Simulation summary

[GGA-PBE] Cs₄I₂Pt (Pbam): magnetization M = 0.00 Bohr magnetons per atom
[anisotropic Eliashberg theory in PBEsol] ThPb (Fm-3m): T_c obtained by solving the anisotropic Eliashberg equations = 0.0 K
[r2SCAN+rVV10] Ca₃LaSb₃ (R3c): density = 4.78 g/cm³, E_hull (compound itself excluded from the hull) = -34 meV atom⁻¹, cohesion energy = 4.07 eV per atom
[r²SCAN] BSi₂TcTi₄ (Ima2): bulk modulus K = 183 GPa
[r2SCAN+U] rhombohedral BiAlO3 (R3c): magnetization M = 0.00 Bohr magnetons per atom
[r²SCAN] beta-osmium tetraphosphide: magnetization M = 0.00 Bohr magnetons per atom
[r²SCAN] Co₂PtZn₂ (I4/mmm): formation energy = -0.23 eV per atom
[vdW-DF3-opt2] BiBrO₂Sr (Cmcm): formation energy = -2.09 eV per atom
[rev-vdW-DF2] CaIF (P4/nmm): formation energy = -2.89 eV per atom
[r²SCAN] Mg2IrCu (Fm-3m): formation energy = -0.26 eV per atom
[r²SCAN] B₆Co₂₁Os₂ (Fm3̄m): density = 9.95 g/cm³, E_hull (compound itself excluded from the hull) = 58 meV atom⁻¹, cohesion energy = 5.32 eV per atom, Fermi-level density of states = 0.89 per eV per atom
[r²SCAN] BaBr₃Li (Pnma): density = 4.40 g/cm³, E_hull (compound itself excluded from the hull) = 26 meV atom⁻¹, cohesion energy = 3.72 eV per atom
[r²SCAN] AgCo₃CrSe₅ (Cm): mean atomic volume = 20.6 A^3/atom
[r²SCAN] Fe₃LiO₈Os (Cm): mean atomic volume = 11.5 A^3/atom
[GGA-PBE] MnCrF6 (P-1): maximum on-site magnetic moment = 3.37 Bohr magnetons, magnetisation μ_0M = 0.00 T, energetic preference for ferromagnetism over the lowest-lying alternative ordering = -6 meV per magnetic atom
[GGA-PBE] B20 iron germanide (P2₁3): mean atomic volume = 12.7 A^3/atom; vs measured: volume 12.89 Å³/atom (diffraction)
[HSE] BNI (Cmc21): calculated VBM–CBM gap = 1.35 eV
[r²SCAN] RbLi6NbO6 (R-3m): upper limit of the electrochemical stability window vs. Li = 2.83 V, reduction potential vs. Li = 0.59 V, Li capacity of the first oxidation step = 170 mAh/g, gravimetric lithium storage capacity in the initial reduction step = 85 mAh/g, span of the voltage stability range referenced to Li = 2.24 V
[r²SCAN] A15 Mo3Ge (Pm-3n): density = 9.96 g/cm³, E_hull (compound itself excluded from the hull) = -85 meV atom⁻¹, cohesion energy = 5.35 eV per atom, Fermi-level density of states = 0.46 per eV per atom; vs measured: density 9.7 g/cm³ (cubic)
[GGA-PBE] C₄OsSc₃ (Immm): formation energy = -0.44 eV per atom
[r²SCAN] LuAl(BO3)2 (R-3): mean atomic volume = 9.5 A^3/atom
[HSE] CuAlGeS4 (Imma): calculated E_g^dir = 1.06 eV
[r²SCAN] Cu3Fe5S9 (P1): mean atomic volume = 18.9 A^3/atom
[r²SCAN] lead pyroarsenate (C2): magnetization M = 0.00 Bohr magnetons per atom